Simulation summary

When BiCuOSe [P4/nmm] is calculated with AM05, the bulk elastic modulus is 84 GPa. Experiment gives BiCuOSe (P4/nmm) a bulk modulus of 83 GPa (powder, synchrotron XRD in diamond anvil cell). When YAG (Y3Al5O12) is calculated with MS2, the longitudinal sound velocity is 8.54 km s⁻¹, the transverse speed of sound is 4.92 km s⁻¹ and the Debye temperature (ΘD) is 736 K. Experiment gives Y3Al5O12 (Ia-3d) a longitudinal speed of sound of 8.6 km/s (garnet, single crystal), a transverse speed of sound of 4.95 km/s and a Debye temperature of 750 K (single crystal). We ran B3LYP on RbBO2 [R-3c] and found that its V/N is 17.1 Å³ per atom. In experiments on it, the volume is 16.12 Å³/atom (293 K, diffraction). We ran rVV10 on fcc Cs and found that its lattice constant a is 7.400 Å. We ran SCAN on Cs3As [P6_3cm] and found that its heat of formation is -0.40 eV/atom. We ran r²SCAN on MgGa2S4 [C2/c] and found that its E_coh is 3.83 eV/atom. We ran r²SCAN on rhombohedral CsGeI3 and found that its E_coh is 2.60 eV/atom. When cubic Cs2NaFeCl6 is calculated with r2SCAN0, the lattice constant a is 10.348 Å. Experiment gives it a = 10.34 Å (300 K, diffraction). When rock-salt RbBr [Fm-3m] is calculated with r2SCAN+D4, the TO(Γ) frequency is 90.7 cm-1. Experimentally, it has a zone-centre TO phonon of 87.6 cm⁻¹ (single crystal). When CsInTe2 [C2/c] is calculated with GGA-PBE, the V/N is 45.8 Å³ per atom. In the lab, it shows a volume of 42.56 Å³/atom (293 K, diffraction). When ZnTe [F-43m] is calculated with revPBE+D3, the heat of formation is -0.32 eV/atom. Measurements on it find a formation enthalpy of -28.1 kcal/mol (298 K). When OsTe2 [Pa-3] (on the r2SCAN structure) is calculated with HISS, the computed smallest direct gap is 0.70 eV. When Dy3Ga5O12 garnet is calculated with r2SCAN+D4, the V/N is 11.4 Å³ per atom. Experimentally, it has a volume of 11.65 Å³/atom (300 K, diffraction). When tetragonal Mn2B is calculated with revPBE, the heat of formation is -0.39 eV/atom. Measurements on Mn2B (I4/mcm) find a formation enthalpy of -91.6 kJ/mol (tetragonal, 298 K). When B2S3-I is calculated with PBE+D3, the lattice constant a is 3.924 Å, the unit-cell edge length b is 10.715 Å, the unit-cell edge length c is 18.663 Å and the lattice parameter β is 98.08 °. When rock-salt TiC [Fm-3m] is calculated with r²SCAN, the c33 is 530 GPa, the c44 is 188 GPa and the c66 is 188 GPa. Measurements on TiC (Fm-3m) find a C44 of 180.9 GPa (single crystal, 298 K).